Simulation summary

PBEsol run on zincblende AlP finished: average volume per atom = 20 Å^3/atom
PBEsol run on Hg2AgAu in Fm-3m finished: computed Eg = 0.0 eV
PET-MAD-S 1.6 (machine-learned potential) run on PbSi5N8 in I-4 finished: bulk modulus K = 241 GPa
PBE run on PdMg4O6 in R-3c finished: ΔHf = -1.9 eV/atom
LDA run on Ti3HfSi4 in Pm finished: mean density of states in a window of roughly ±0.4 eV centred on EF = 0.370 states/eV per atom
PBEsol run on Hf2P2S in P-3m1 (remark: without LO-TO splitting) finished: highest optical phonon frequency at Γ = 342 cm^-1
r²SCAN+rVV10 run on SnTiCa2O6 in P4/mmm finished: computed minimum direct band gap = 2.855 eV
MACE-MPA-0 (machine-learned potential) run on Fe2CoPt in Amm2, -1.5% uniaxial strain along [001] finished: ΔE vs. the undeformed cell = 1.146 meV/atom, uniaxial stress (tension positive) = -1.827 GPa
PBE run on Hf2TiRuN4 in Pmmm, at 6 GPa finished: lattice parameter along the a axis = 3.143 Å, cell parameter along the b axis = 4.412 Å, unit-cell parameter c = 6.125 Å, crystal density = 10.99 g/cm3, average distance from each atom to its closest neighbor = 2.172 Å, shortest Hf–neighbor distance in the first coordination shell = 2.172 Å
PBE run on anatase (TiO2) (remark: without LO-TO splitting) finished: highest optical phonon frequency at Γ = 602 cm^-1 [measured: highest zone-centre phonon = 639 cm⁻¹ (anatase, powder, Raman)]
PBEsol run on Nb3Zr2C2N3 in R3m, (11-20) plane strained biaxially by +1% finished: mean density of states in a window of roughly ±0.2 eV centred on EF = 0.342 states/eV per atom, ΔE vs. the undeformed cell = 3.866 meV/atom, mean in-plane stress (negative in compression) = 5.689 GPa
PBEsol run on Zn5La in P6/mmm, (0001) plane strained biaxially by -0.8% finished: mean density of states in a window of roughly ±0.2 eV centred on EF = 0.378 states/eV per atom, mean in-plane stress (negative in compression) = -1.296 GPa
MACE-MPA-0 (machine-learned potential) run on HfTi4Cr2N7 in R3m finished: elastic constant C44 = 137.6 GPa
PET-OMat-S (machine-learned potential) run on FeBi2LaO6 in R3 finished: elastic constant C11 = 137.9 GPa, elastic constant C12 = 114.6 GPa, elastic constant C13 = 50.26 GPa, elastic constant C33 = 99.20 GPa, elastic constant C44 = 25.27 GPa
PBEsol run on CsVBr3 in P63/mmc, -3% biaxial strain in the (0001) plane finished: maximum spin magnetic moment on a single atom = 2.478 μ_B, ΔE vs. the undeformed cell = 7.665 meV/atom, mean in-plane stress (negative in compression) = -1.390 GPa [measured: unstrained CsVBr3 (P63/mmc): ordered moment = 1.87 μB (for V, neutron diffraction)]
MACE-MPA-0 (machine-learned potential) run on SnZn2SiO6 in R3, (0001) plane strained biaxially by -2.4% finished: ΔE vs. the undeformed cell = 15.34 meV/atom, mean in-plane stress (negative in compression) = -9.859 GPa